DFT (LDA) gives triclinic CuWO4 (remark: not the ground state) a near-Fermi-level density of states (DOS, window half-width ≈ 0.4 eV) of 0.392 states/eV per atom and a maximum spin magnetic moment on a single atom of 0.001 Bohr magnetons. In experiments on it, the ordered moment is 0.67 μB (triclinic cuproscheelite, for Cu). DFT (PBEsol) predicts that a neutral Se vacancy defect (v_{Se}) (next to 2 Cu and 2 Rh) in monoclinic Cu2RhSe4 (space group P2/m, monoclinic) (cell size N_atoms = 28) has a near-Fermi-level density of states (DOS, window half-width ≈ 0.4 eV) of 0.412 states/eV per atom. DFT (r2SCAN) gives a Fe substitutional on Rh (Fe_{Rh}) in tetragonal HfRhCoIn (space group I-4m2, tetragonal) (1/8 substitution) a near-Fermi-level density of states (DOS, window half-width ≈ 0.4 eV) of 0.351 states/eV per atom. DFT (PBEsol) gives a Nb substitutional on Zr (Nb_{Zr}) in monoclinic Ti4Zr2C5 (space group C2/m, monoclinic) (1/6 substitution) a near-Fermi-level density of states (DOS, window half-width ≈ 0.4 eV) of 0.459 states/eV per atom.